1. triclinic NiTiO3 (P1): r2SCAN+U volume per atom 10.1 Å³/atom [observed: NiTiO3 (R-3): volume = 10.08 Å³/atom (diffraction)]